First-principles data

## B2 SrO, under 5 GPa
r2SCAN results
remark: doubtful: two programs disagree under PBEsol
directionally averaged hole effective mass (harmonic mean): 0.736 m_0

## Zr2AgAuZn4 (Amm2)
HSE06 results
calculated electronic band gap: 0.00 eV

## Sn2SeTe, 2D form
LDA results
electron affinity (EA): 3.70 eV

## TaAlN (P4/nmm)
PBEsol results
DOS within ~0.2 eV of E_F: 0.364 states/eV per atom
Hill-averaged shear modulus G_H: 68.35 GPa
Hill Young's modulus E_H: 179.0 GPa
elastic stiffness constant C11: 445.4 GPa
elastic stiffness constant C12: 134.1 GPa
elastic stiffness constant C13: 99.53 GPa

## LaPtGaSi (Cmcm)
LDA results
ΔH_f: -1.02 eV/atom

## Pb2SiC (R3m)
GAM results
DOS within ~0.2 eV of E_F: 0.290 states/eV per atom

## BaPbHgO2Br2 (Cm)
HLE17 results
remark: doubtful
directionally averaged hole effective mass (harmonic mean): 3.505 m_0

## Mg2Zn3SSe4 (R3m), (10-10) in-plane biaxial strain of +1.5%
r2SCAN results
volume per atom: 23.8 Å3/atom

## SrRh2S6 (P-31m)
r2SCAN results
a-axis lattice constant: 6.676 angstrom
unit-cell edge length c: 4.665 angstrom
theoretical density: 4.480 g/cm³
⟨d_NN⟩: 2.413 angstrom

## La2TaNbO8 (C2), +0.8% biaxial strain in the (100) plane
TASK results
electron band mass: 2.82 m_0

## Pt3AgAu (P1)
PBEsol results
calculated electronic band gap: 0.00 eV

## CuMn2InTe4 (I-42m)
SevenNet-0 (machine-learned potential) results
ΔH_f: -0.22 eV/atom

## Hf5ZrSe8 (P1)
PBEsol results
calculated electronic band gap: 0.00 eV

## Tl4SSe (C2/m), (010) in-plane biaxial strain of -2.4%
HSE03 results
DOS within ~0.2 eV of E_F: 0.055 states/eV per atom

## Be3HgZn3Te7 (R3m)
TASK results
calculated lowest direct band-gap energy E_dir: 1.874 eV

## Nb6FeSn2 (P-62m)
r2SCAN results
ΔH_f: -0.07 eV/atom

## Sr4BaS5 (I4/mmm)
WC results
remark: without LO-TO splitting
highest phonon wavenumber at q = 0 (without LO–TO splitting): 266 cm^-1

## Cu3CS4 (I-42m), +1% uniaxial strain along [001]
HISS results
energy difference ΔE with respect to the unstrained lattice: 0.416 meV/atom
σ (uniaxial, tension positive): 0.747 GPa

## Sn3V3C4Ge2 (Pmm2)
PBEsol results
volume per atom: 16.7 Å3/atom

## NbW2Mo4 (C2/m), under 4 GPa
CHGNet 0.3.0 (machine-learned potential) results
volume per atom: 16.1 Å3/atom

## ErMoN2 (R-3m)
r2SCAN results
remark: not the ground state; doubtful: the cell isn't fully relaxed
DOS within ~0.2 eV of E_F: 1.069 states/eV per atom
average Fermi velocity: 1.661 10⁵ m/s
near-E_F spin polarization: -67.11 %
highest spin moment of any atom: 2.677 μB

## Cd3Hg2Se4Te (R3m)
HSE06 results
remark: doubtful: the gap is so narrow that the bands may be inverted
electron band mass: 0.04 m_0

## In7Te (Fm-3m), +0.8% uniaxial strain parallel to [111]
PBEsol results
remark: doubtful: the k-mesh, or the interpolation on it, may be too coarse
volume per atom: 26.8 Å3/atom

## Sn5Ge6C (Pm)
HSE06 results
ΔH_f: 0.35 eV/atom

## Ta2O5 (Pbam), -1% uniaxial strain parallel to [100]
PBEsol results
remark: doubtful
directionally averaged hole effective mass (harmonic mean): 4.699 m_0

## KHF2 (P6_3/mmc)
PBEsol results
incompressibility: 23 GPa
experiment: KHF2 (I4/mcm): bulk modulus 25.1 GPa (powder)

## TaFeNi2 (P4/mmm)
PBEsol results
a-axis lattice constant: 3.558 angstrom
unit-cell edge length c: 3.744 angstrom
theoretical density: 12.41 g/cm³
⟨d_NN⟩: 2.516 angstrom

## Ti2TlN (R3m)
r2SCAN results
volume per atom: 14.8 Å3/atom

## Cr2CoGe (F-43m)
r2SCAN results
remark: doubtful
ΔH_f: -0.03 eV/atom

## USi2 (I41/amd)
PBEsol results
remark: without LO-TO splitting
highest phonon wavenumber at q = 0 (without LO–TO splitting): 509 cm^-1

## RbLiPtF6 (P-31m)
r2SCAN results
volume per atom: 15.0 Å3/atom

## Ga4AlP2As3 (Imm2)
HSE12s results
calculated electronic band gap: 2.00 eV